{"formula": "NbIr7", "sg": "Fm-3m", "xc": "OFR2", "density of states within about 0.2 eV of the Fermi level [states/eV per atom]": 0.803}
{"formula": "WRu2Zn", "sg": "P4/mmm, no. 123", "xc": "HSE06", "density of states within about 0.2 eV of the Fermi level [states/eV per atom]": 0.377, "mean Fermi velocity [10⁵ m/s]": 4.137, "shear modulus (Hill average) [GPa]": 110.6, "Young's modulus (Hill average) [GPa]": 288.5, "elastic constant C11 [GPa]": 374.4, "elastic constant C12 [GPa]": 233.4}
{"formula": "YTaAl", "sg": "P4/nmm, no. 129", "xc": "HSE12s+SOC", "density of states within about 0.2 eV of the Fermi level [states/eV per atom]": 0.468}
{"formula": "NiAu2In", "sg": "P4/mmm", "xc": "r2SCAN", "density of states within about 0.2 eV of the Fermi level [states/eV per atom]": 0.531, "mean Fermi velocity [10⁵ m/s]": 5.599, "Drude plasma energy (mean over directions) [eV]": 5.963, "Drude plasma energy (in the basal plane) [eV]": 6.410, "Drude plasma energy (along c) [eV]": 4.949, "resistivity times mean free path, ρλ (mean over directions) [10⁻¹⁶ Ω m²]": 9.317}
{"formula": "ZrIr2Ni", "sg": "P4/mmm", "xc": "LDA", "density of states within about 0.2 eV of the Fermi level [states/eV per atom]": 0.823, "mean Fermi velocity [10⁵ m/s]": 3.810}
{"formula": "TiCoGe", "sg": "P-62m, no. 189", "xc": "optB88-vdW", "density of states within about 0.2 eV of the Fermi level [states/eV per atom]": 0.843, "spin polarisation near the Fermi level [%]": 12.01, "largest spin moment on one atom [μB]": 0.283}
{"formula": "HfSnS4", "sg": "Cmmm, no. 65", "xc": "PBEsol", "density of states within about 0.2 eV of the Fermi level [states/eV per atom]": 0.080}
{"formula": "Zr4C5", "sg": "I4/m, no. 87", "xc": "r2SCAN", "density of states within about 0.2 eV of the Fermi level [states/eV per atom]": 0.428}
{"formula": "VCr2", "sg": "Fd-3m, no. 227", "xc": "r2SCAN", "density of states within about 0.2 eV of the Fermi level [states/eV per atom]": 1.208}
{"formula": "CoPt", "sg": "P4/nmm, no. 129", "case": "constrained to the RuPt lattice", "observed": "unstrained CoPt (CuAuI type, P4/mmm): ordered moment = 1.6 μB (for Co, ordered)", "xc": "HSE06", "remark": "doubtful: the cell isn't fully relaxed", "density of states within about 0.2 eV of the Fermi level [states/eV per atom]": 0.341, "spin polarisation near the Fermi level [%]": -17.64, "largest spin moment on one atom [μB]": 2.328}
{"formula": "CaZn2GaSi", "sg": "I-4m2, no. 119", "xc": "r2SCAN+SOC", "density of states within about 0.2 eV of the Fermi level [states/eV per atom]": 0.207}
{"formula": "Mn2C", "sg": "I4/mcm, no. 140", "xc": "rSCAN", "density of states within about 0.2 eV of the Fermi level [states/eV per atom]": 0.584, "spin polarisation near the Fermi level [%]": 16.82, "largest spin moment on one atom [μB]": 2.691}
{"formula": "AlBNSb", "sg": "Pmm2, no. 25", "xc": "MS-B86bl", "density of states within about 0.2 eV of the Fermi level [states/eV per atom]": 0.243, "mean Fermi velocity [10⁵ m/s]": 7.335}
{"formula": "CaCd3Al", "sg": "I4mm, no. 107", "case": "under an applied pressure of 2 GPa", "xc": "HSE06", "density of states within about 0.2 eV of the Fermi level [states/eV per atom]": 0.385}
{"formula": "CuAlBi", "sg": "P63mc, no. 186", "xc": "PBEsol", "density of states within about 0.2 eV of the Fermi level [states/eV per atom]": 0.409, "shear modulus (Hill average) [GPa]": 18.69, "Young's modulus (Hill average) [GPa]": 51.27, "elastic constant C11 [GPa]": 98.53, "elastic constant C12 [GPa]": 49.69, "elastic constant C13 [GPa]": 53.02}
{"formula": "LaFe2Ge2", "sg": "I4/mmm", "case": "+0.8% uniaxial strain along [100]", "xc": "r2SCAN", "density of states within about 0.2 eV of the Fermi level [states/eV per atom]": 0.678, "energy relative to the unstrained cell [meV/atom]": 0.561, "uniaxial stress, positive in tension [GPa]": 1.376}
{"formula": "nickel", "sg": "Pm-3n, no. 223", "observed": "Ni (fcc, Fm-3m): ordered moment = 0.6 μB (for Ni, 0 K, neutron diffraction)", "xc": "AM05", "density of states within about 0.2 eV of the Fermi level [states/eV per atom]": 2.001, "spin polarisation near the Fermi level [%]": -81.98, "largest spin moment on one atom [μB]": 0.656}
{"formula": "Fe3Si", "sg": "Fm-3m", "case": "-2.4% uniaxial strain along [001], other dimensions held", "observed": "unstrained Fe3Si (Fm-3m): ordered moment = 2.4 μB (for Fe)", "xc": "LDA", "density of states within about 0.2 eV of the Fermi level [states/eV per atom]": 1.032, "mean Fermi velocity [10⁵ m/s]": 1.687, "spin polarisation near the Fermi level [%]": 50.30, "largest spin moment on one atom [μB]": 2.232, "uniaxial stress, positive in tension [GPa]": -9.547}
{"formula": "BaCdPt2Al", "sg": "I-4m2", "xc": "r2SCAN+D3(BJ)-ATM", "density of states within about 0.2 eV of the Fermi level [states/eV per atom]": 0.438}
{"formula": "Ta2NiSi2", "sg": "Immm, no. 71", "xc": "AM05", "density of states within about 0.2 eV of the Fermi level [states/eV per atom]": 0.248}
{"formula": "FeCuAl", "sg": "P4/nmm", "xc": "optB86b-vdW+SOC", "density of states within about 0.2 eV of the Fermi level [states/eV per atom]": 0.446, "largest spin moment on one atom [μB]": 2.022, "largest orbital moment on one atom, in size [μB]": 0.045}
{"formula": "Mg3Hf4Zr2", "sg": "P-1, no. 2", "xc": "r2SCAN+SOC", "density of states within about 0.2 eV of the Fermi level [states/eV per atom]": 0.516}
{"formula": "YWO4", "sg": "Cmmm, no. 65", "xc": "AM05", "density of states within about 0.2 eV of the Fermi level [states/eV per atom]": 0.425}
{"formula": "AgCu2Sn", "sg": "P4mm", "xc": "r2SCAN-L", "density of states within about 0.2 eV of the Fermi level [states/eV per atom]": 0.277, "mean Fermi velocity [10⁵ m/s]": 9.207}